| crystal | symmetry | system | functional | calculated band gap [eV] | measured |
|---|---|---|---|---|---|
| ordered MnCo4Al0.5In2.5 | P2/m, no. 10 | - | HSE06 | 0.0 | - |
| orthorhombic cobalt diselenide | - | (010) surface, film thickness 17.2 Å | r²SCAN | 0.0 | bulk CoSe2 (pyrite, Pa-3): band gap = 0 eV (a metal, no gap) |
| Cu2InTe4Tl | C2, no. 5 | - | HSE06 | 0.4 | - |
| AlS2Sn | R-3m, no. 166 | - | PBEsol | 0.0 | - |
| SiSn2Sr6 | P-62m, no. 189 | - | PBEsol | 0.0 | - |
| Ag2Pt | P-3m1, no. 164 | - | MGGAC | 0.0 | - |
| SrCuS2 | Cmcm | - | HSE06 | 0.0 | - |
| anticotunnite caesium sulphide | - | (010) surface, film thickness 13.2 Å | HSE03 | 2.0 | - |
| Co5Fe | P-62m, no. 189 | (10-10) surface, film thickness 14.8 Å | HSE06 | 0.0 | - |
| Ga2O6ScY | P-3, no. 147 | - | DSH | 5.8 | - |
| Ag2CrO16Sc2W3 | P-4m2, no. 115 | - | HSE06 | 3.0 | - |
| GeNbPt | Pnma, no. 62 | (010) surface, film thickness 7.9 Å | HSE06 | 0.0 | bulk GeNbPt (Pnma): band gap = 0 eV (metallic, no gap) |
| rutile-type ZrO2 | P42/mnm | - | GW (G0W0 from r2SCAN) | 5.3 | ZrO2 (phase not stated): band gap = 5.8 eV |
| AlSiY | P-62m, no. 189 | - | HSE06 | 0.0 | - |
| VO2 (vanadium(IV) oxide) | Cmcm, no. 63 | (110) surface, film thickness 4.7 Å | PBEsol+DMFT | 1.1 | bulk VO2 (phase not stated): band gap = 0.6 eV (approximate value) |
| ordered MoSe1.5Te0.5 | Pm, no. 6 | 2D form, 3 monolayers | LDA | 0.0 | MoSe1.5Te0.5 (alloy, P63/mmc): optical gap = 1.42 eV (1 layer, photoluminescence peak) |